Crystal	Method	Single-crystal elastic constant C44 [GPa]	ν_VRH	Longitudinal sound velocity v_l (polycrystalline) [km s⁻¹]	Transverse acoustic velocity v_T in polycrystalline form [km s⁻¹]	Debye temperature from elastic constants [K]	measured
rhodium	optB88-vdW	180.8	0.258	6.205	3.546	483.8	C44 184 GPa (single crystal), Poisson's ratio 0.26 (polycrystal, 295 K), longitudinal speed of sound 6190 m/s, transverse speed of sound 3470 m/s, Debye temperature 480 K (0 K)